Computed values

Formula  Symmetry  System  Functional  Average volume per atom [Å³/atom]  lab value
MnSiO3 (manganese metasilicate)  No. 148  (0001) in-plane biaxial strain of +0.8%  HSE06 hybrid DFT  9.6  unstrained MnSiO3 (P-1): volume = 11.50 Å³/atom (diffraction)
Al4AsBi2Sb  No. 82  -  r2SCAN meta-GGA  28.9  -
Cs2S3Si  No. 12  -  r2SCAN meta-GGA  33.7  -
Ti3TaIn2  P4/mmm  at 10 GPa  HSE06 hybrid DFT  17.2  -